Computed values

Q: What does PBEsol give for UFeGa$_5$ (#123) (uniaxial strain ε = +3% along [110]) (remark: doubtful)?
A: The mean transverse strain is -0.728 %.

Q: What does PBEsol+SOC give for UCu2P2O10 (C2/m) (+2% biaxial strain in the (010) plane)?
A: The net moment is 0.00 μB per atom.

Task: estimate the PET-OMat-S (machine-learned potential) result for Cu$_2$TlBSe$_4$ (#40).
Answer: volume 21.7 Å³ per atom

Task: estimate the r²SCAN result for BaIr2Sn5 (Immm).
Answer: density 9.140 g/cm³, mean distance to the nearest neighbour 2.744 Å, lattice constant a 4.477 Å, lattice constant b 7.584 Å, lattice constant c 11.94 Å and mean distance from the Sn site to its first shell of neighbours 2.739 Å

Task: estimate the AM05 result for AgAlS$_2$ (silver aluminum sulfide) (#156) ([11-20] axis strained by +1%, remaining dimensions unchanged).
Answer: energy relative to the unstrained cell 0.666 meV/atom and uniaxial stress, positive in tension 1.263 GPa

Q: What does r²SCAN give for MoPdSi (#62)?
A: The volume is 14.2 Å³ per atom.

Q: What does HSE06 give for BaTiO$_3$ (barium titanate) (#38) (strained +1.5% in shear between [010] and [100])?
A: The mean electron mass is 0.80 electron masses.
Experiment gives unstrained BaTiO3 (P4mm) an electron mass of 6.5 m_e.

Q: What does r²SCAN give for Ni$_3$Pd$_3$InSn (#6) (+1% equibiaxial strain in (010))?
A: The lattice constant a is 5.545 Å, the lattice constant b is 4.355 Å, the lattice constant c is 5.569 Å, the density is 10.36 g/cm³, the mean distance to the nearest neighbour is 2.654 Å and the shortest distance from In to its first shell of neighbours is 2.688 Å.

Task: estimate the r²SCAN result for SrCu6F8 (R-3) (+2.25% biaxial strain in the (0001) plane, other dimensions held) (remark: doubtful).
Answer: hole mass (harmonic mean over directions) 5.235 m_e

Q: What does vdW-DF2 give for C$_{22}$H$_{18}$B$_2$ (#14) (P = 4 GPa)?
A: The hole mass (harmonic mean over directions) is 2.422 m_e.

Task: estimate the r²SCAN result for ZrO2 (Pca21) (+1.5% biaxial strain in the (010) plane).
Answer: volume 11.6 Å³ per atom
Experimentally, unstrained ZrO2 (Pca21) has a volume of 11.28 Å³/atom (diffraction).

Q: What does SevenNet-0 (machine-learned potential) give for Rh$_3$Co$_{13}$ (#35) (-2% equibiaxial strain in (010))?
A: The volume is 11.1 Å³ per atom.